Simulation summary

According to DD-PBE0, Cs2LiIrBr6 (P-3m1) has a calculated bandgap energy of 4.31 eV. According to DFT-HSE06, tetragonal cesium sodium mercury sulfide (CsNaHgS$_2$) (I$\bar{4}$m2) has a mean atomic volume of 28.5 Å³/atom. At the DFT-r2SCAN level, tetragonal Pt-Pd-Cu compound PtPd$_2$Cu (P4/mmm) shows a mean atomic volume of 14.2 Å³/atom. According to DFT-r2SCAN, CdB2PbO6 (R-3) (+2.4% biaxial strain in the (10-10) plane, other dimensions held) has a calculated E$_g$^dir of 2.104 eV. According to rev-vdW-DF2, orthorhombic silicon diselenide (Ibam) (at 0.5 GPa) has a mean atomic volume of 26.7 Å³/atom. In experiments on SiSe2 (Ibam) at ambient pressure, the volume is 28.28 Å³/atom (diffraction). At the DFT-PBEsol level, InAl2PAs2 (I-4m2) shows a ΔE$_f$ of -0.37 eV/atom. According to DFT-HSE06, hexagonal Hf-Ti-Al compound Hf$_2$Ti$_2$Al$_3$ (P6/mmm) has a bulk modulus B of 118 GPa. At the PET-OMat-S (machine-learned potential) level, Ag2B2Te2SSe (C2, #5) (remark: doubtful: the cell is unstable against strain in DFT) shows a bulk modulus B of 61 GPa. At the DFT-HSE06 level, rhombohedral magnesium cadmium zinc telluride (MgCd$_2$ZnTe$_4$) (R3m) shows a calculated bandgap energy of 1.73 eV. According to MACE-MPA-0 (machine-learned potential), monoclinic Pd-Pt-Sn compound PdPt$_2$Sn$_4$ (Cm) has a mean atomic volume of 21.3 Å³/atom. According to r2SCAN+D3(BJ), trigonal SSe$_5$SnZr$_2$ (P3m1) (remark: without LO-TO splitting) has a highest Γ-point phonon frequency of 312 cm⁻¹. At the DFT (LDA) level, tetragonal La-Co-In compound LaCoIn$_5$ (P4/mmm) shows a frequency of the lowest Γ-point optical mode (negative values denote imaginary frequencies) of 64.07 cm⁻¹. At the AM05 level, monoclinic CuInOS (C2/m) shows an effective mass of electrons of 0.26 m0. According to SevenNet-l3i5 (machine-learned potential), rhombohedral copper gallium tin oxide (CuGaSn$_2$O$_6$) (R3) has a polycrystalline shear modulus in the Voigt-Reuss-Hill approximation of 46.98 GPa, a Young's modulus E in the Hill approximation of 126.0 GPa, a C$_{11}$ of 250.3 GPa, a C$_{12}$ of 126.2 GPa, a C$_{13}$ of 76.75 GPa and a C$_{33}$ of 172.1 GPa. At the DFT-r2SCAN level, Mg2CdZn3S6 (P3m1) shows an effective mass of electrons of 0.26 m0. According to GW (G₀W₀@PBE), B1 lithium chloride has a calculated E$_g$^dir of 9.291 eV. Experimentally, it has a band gap of 9.4 eV. According to DFT-PBEsol, hexagonal rubidium silver scandium sulfide (RbAgSc$_2$S$_4$) (P$\bar{6}$m2) has a frequency of the lowest Γ-point optical mode (negative values denote imaginary frequencies) of -26.25 cm⁻¹, an average high-frequency dielectric constant of 7.245, an isotropically averaged refractive index n(λ → ∞) of 2.692 and a birefringence Δn (n$_e$ − n$_o$) of -0.307. At the MACE-MPA-0 (machine-learned potential) level, Sc3Pt2Al (Immm) (-2% biaxial strain in the (001) plane) shows an E$_{strain}$ of 8.303 meV per atom and an average in-plane stress (σ$_{xx}$ + σ$_{yy}$)/2 (tensile > 0) of -3.572 GPa. At the DFT (LDA) level, tetragonal Al$_4$As$_2$PSb (I$\bar{4}$2m) shows an effective mass of electrons of 0.21 m0. According to DFT-r2SCAN, zinc-blende beryllium telluride (-2.25% uniaxial strain along [110], other dimensions held) has an average distance from each atom to its closest neighbor of 2.424 Å, a d$_{min}$(Be–first shell) of 2.424 Å and a longest Be–neighbour distance in the first coordination sphere of 2.443 Å. According to DFT-HSE06, RuPb2 (I4/mcm) has a bulk modulus B of 104 GPa. At the DFT-PBEsol level, trigonal magnesium thallium bismuth chloride (MgTlBiCl$_6$) (P312) (-1.2% biaxial strain in the (11-20) plane) shows a mean atomic volume of 30.0 Å³/atom. According to DFT-r2SCAN, Ge3Pb2C3 (Fmm2) has a mean atomic volume of 17.5 Å³/atom. At the DFT-PBEsol level, HfNb2Pt (P42/mmc) shows a C$_{33}$ of 359.7 GPa, a C$_{44}$ of 69.92 GPa, a ν (Hill average) of 0.299, a longitudinal sound velocity v$_l$ (polycrystalline) of 4.965 km/s, a v$_t$ (polycrystal) of 2.657 km/s and an elastic-constant Debye temperature T$_D$ of 339.9 K. According to LDA (VWN), tetragonal La$_2$PSe (P4/mmm) has a density of states N(E) averaged over approximately E$_F$ ± 0.2 eV of 0.411 states/eV per atom and a Fermi velocity averaged over the Fermi surface of 6.274 10⁵ m/s. At the SevenNet-0 (machine-learned potential) level, tetragonal Ta-Cu-Pt-Pd compound TaCuPtPd (I$\bar{4}$m2) shows a frequency of the lowest Γ-point optical mode (negative values denote imaginary frequencies) of 100.3 cm⁻¹. According to DFT-PBEsol, CaPdGa2Ge (I4mm) has a frequency of the lowest Γ-point optical mode (negative values denote imaginary frequencies) of 94.24 cm⁻¹. At the DFT-PBEsol level, hexagonal cesium rubidium lanthanum oxide (CsRbLa$_2$O$_4$) (P$\bar{6}$m2) shows a mean atomic volume of 19.9 Å³/atom. At the vdW-DF3-opt1 level, cubic silver zinc germanide (AgZnGe) (F$\bar{4}$3m) shows a mean atomic volume of 18.7 Å³/atom. According to DFT-r2SCAN, AuCu2VSe4 (P-42m) (remark: without LO-TO splitting) has a highest Γ-point phonon frequency of 331 cm⁻¹. At the vdW-DF-cx level, hexagonal scandium indium sulfide (ScInS$_2$) (P6$_3$/mmc) shows a calculated bandgap energy of 0.38 eV. At the optPBE-vdW level, high-pressure clinoenstatite (magnesium metasilicate) shows a frequency of the lowest Γ-point optical mode (negative values denote imaginary frequencies) of 164.8 cm⁻¹.